First-principles data

crystal & symmetry & experiment & method & shear modulus [GPa] & Young's modulus [GPa] \\
\hline
Ra2Y2O5 & Pbam & - & r²SCAN & 38 & 99 \\
Pr2Ti2O7 & P21 & - & r²SCAN & 76 & 197 \\
Sc$_4$GeSe$_2$ & Cmcm & - & r²SCAN & 40 & 103 \\
ScAgGe & P$\bar{6}$2m & - & r²SCAN & 60 & 150 \\
Gd$_2$ICl$_5$ & Amm2 & - & r²SCAN & 9 & 24 \\
Sc$_3$TaZn$_3$ & R3m & - & r²SCAN & 20 & 56 \\
Zr$_2$N & P4$_2$/mnm & - & r²SCAN & 77 & 202 \\
CeGaSbO6 & P312 & - & r²SCAN & 69 & 183 \\
La$_4$Ti$_3$O$_{12}$ & R$\bar{3}$ & - & r2SCAN+rVV10 & 82 & 212 \\
Zn2Ge2As3P & C2 & - & r2SCAN+rVV10 & 47 & 116 \\
AgRhS$_2$ & R3m & - & r2SCAN+rVV10 & 32 & 87 \\
stishovite (SiO$_2$) & P4$_2$/mnm & shear modulus = 220 GPa (stishovite, 298 K, Voigt-Reuss-Hill average), Young's modulus = 536.2 GPa (single crystal, Hill average of measured single-crystal constants) & r²SCAN & 226 & 546 \\